{"compound": "InGa3O6", "space_group": "Cm", "system": "+1% biaxial strain in the (010) plane", "method": "DFT-PBEsol", "average volume per atom [Å3/atom]": 11.8}
{"compound": "hafnium tantalum carbide HfTa2C3", "space_group": "C2/m", "method": "DFT-r2SCAN", "average volume per atom [Å3/atom]": 11.5}
{"compound": "lead zirconium hafnium oxide Pb3ZrHf2O9", "space_group": "P4/mmm", "system": "under 5 GPa pressure", "method": "DFT (LDA)", "average volume per atom [Å3/atom]": 13.3}
{"compound": "Co6Ge2Si", "space_group": "P-6", "method": "DFT-PBEsol", "average volume per atom [Å3/atom]": 11.1}
{"compound": "B-Nb2O5", "space_group": "C2/c", "method": "DFT-PBE", "average volume per atom [Å3/atom]": 12.4, "measured": "volume = 11.91 Å³/atom (diffraction)"}
{"compound": "δ3-MoN", "system": "-1% strain applied along the [0001] axis", "method": "r2SCAN+D3(BJ)-ATM", "average volume per atom [Å3/atom]": 9.9, "measured": "unstrained MoN (P63mc): volume = 10.01 Å³/atom (diffraction)"}
{"compound": "hafnium tungsten niobium nitride HfWNbN3", "space_group": "Imm2", "system": "under 16 GPa pressure", "method": "DFT-PBEsol", "average volume per atom [Å3/atom]": 10.2}
{"compound": "ordered Hg0.125Zn0.875Se0.125Te0.875", "space_group": "Pm", "system": "+2% strain applied along the [001] axis", "method": "PET-OMat-S (machine-learned potential)", "average volume per atom [Å3/atom]": 30.0}
{"compound": "sodium niobium oxide NaNbO3", "space_group": "R3m", "method": "DFT-PBE", "average volume per atom [Å3/atom]": 12.8, "measured": "NaNbO3 (Pbcm): volume = 11.92 Å³/atom (diffraction)"}
{"compound": "yttrium scandium indium nitride YScInN3", "space_group": "I4mm", "method": "DFT-PBE", "average volume per atom [Å3/atom]": 13.2}
{"compound": "hcp In", "space_group": "P6_3/mmc", "method": "RPBE", "average volume per atom [Å3/atom]": 29.4, "measured": "In (I4/mmm): volume = 25.49 Å³/atom (diffraction)"}
{"compound": "cobalt antimonide CoSb3", "space_group": "Im-3", "system": "+1% strain applied along the [111] axis", "method": "DFT-PBE", "average volume per atom [Å3/atom]": 23.8, "measured": "unstrained CoSb3 (Im-3): volume = 23.05 Å³/atom (diffraction)"}
{"compound": "ordered Sn0.625Ge0.375", "space_group": "Cm", "system": "Cm ordered phase, 75% dissimilar pairs", "method": "DFT-r2SCAN", "average volume per atom [Å3/atom]": 30.4}
{"compound": "TiWTa2 intermetallic", "space_group": "C2/m", "system": "C2/m ordered phase, 44% dissimilar pairs", "method": "PET-OMAD-S (machine-learned potential)", "average volume per atom [Å3/atom]": 16.7}
{"compound": "wurtzite HgSe", "space_group": "P63mc", "method": "DFT (LDA)", "average volume per atom [Å3/atom]": 28.9, "measured": "HgSe (F-43m): volume = 27.98 Å³/atom (diffraction)"}
{"compound": "indium aluminum sulfide InAlS3", "space_group": "R3c", "method": "DFT-PBEsol", "average volume per atom [Å3/atom]": 19.2}
{"compound": "silver gold oxide AgAuO", "space_group": "Cmme", "system": "+2.4% strain applied along the [100] axis", "method": "PET-OMAD-S (machine-learned potential)", "average volume per atom [Å3/atom]": 17.1}
{"compound": "hafnium niobium oxide HfNbO4", "space_group": "P2_12_12", "method": "PET-OMat-S (machine-learned potential)", "average volume per atom [Å3/atom]": 12.4}
{"compound": "GeSb2S4", "space_group": "I-4m2", "method": "WC", "average volume per atom [Å3/atom]": 23.0}
{"compound": "ordered CdSe0.5Te0.5", "space_group": "R3m", "method": "bond-order (force field)", "average volume per atom [Å3/atom]": 30.7}
{"compound": "TaWC2", "space_group": "P-6m2", "method": "DFT-PBEsol", "average volume per atom [Å3/atom]": 12.4}
{"compound": "Ga3Zn", "space_group": "Pm-3m", "method": "DFT-PBEsol", "average volume per atom [Å3/atom]": 16.8}
{"compound": "Tl3PBr6", "space_group": "Fm-3m", "system": "under 1 GPa pressure", "method": "SevenNet-0 (machine-learned potential)", "average volume per atom [Å3/atom]": 34.1}
{"compound": "ordered Si0.5Ge0.5", "space_group": "Imm2", "system": "under biaxial strain of -0.5% in the (001) plane", "method": "DFT-PBEsol", "average volume per atom [Å3/atom]": 22.3}
{"compound": "TaCr3VN5", "space_group": "Cm", "system": "+2.4% uniaxial strain along [010]", "method": "SCAN", "average volume per atom [Å3/atom]": 8.8}
{"compound": "Co2AgAl2 intermetallic", "space_group": "R-3m", "method": "EAM (force field)", "remark": "doubtful: it relaxed to a cell whose proportions differ from the given one's by over 8%", "average volume per atom [Å3/atom]": 14.5}
{"compound": "Hg4Zn2Se3Te3", "space_group": "Pm", "system": "under biaxial strain of +1% in the (100) plane", "method": "PET-OMat-S (machine-learned potential)", "average volume per atom [Å3/atom]": 31.6}
{"compound": "ordered W0.5Mo1.5N", "space_group": "Imm2", "system": "under biaxial strain of -0.8% in the (100) plane", "method": "DFT-PBE", "average volume per atom [Å3/atom]": 12.1}
{"compound": "cubic WO3", "system": "under biaxial strain of -1% in the (001) plane", "method": "AM05", "average volume per atom [Å3/atom]": 13.6, "measured": "unstrained WO3 (P21/c): volume = 13.22 Å³/atom (diffraction)"}
{"compound": "LaAgOS", "space_group": "P3m1", "system": "under 1.5 GPa pressure", "method": "PET-OMAD-S+D3(BJ) (machine-learned potential)", "average volume per atom [Å3/atom]": 20.3, "measured": "LaAgOS (P4/nmm) at ambient pressure: volume = 18.53 Å³/atom (diffraction)"}
{"compound": "tetragonal LaOCl", "space_group": "P4/nmm", "system": "-3% biaxial strain in the (001) plane", "method": "DFT-PBE", "average volume per atom [Å3/atom]": 19.5, "measured": "unstrained LaOCl (P4/nmm): volume = 19.46 Å³/atom (diffraction)"}
{"compound": "magnesium hydride MgH2", "space_group": "Pnma", "method": "DFT-PBEsol", "average volume per atom [Å3/atom]": 8.1, "measured": "MgH2 (P42/mnm): volume = 10.27 Å³/atom (diffraction)"}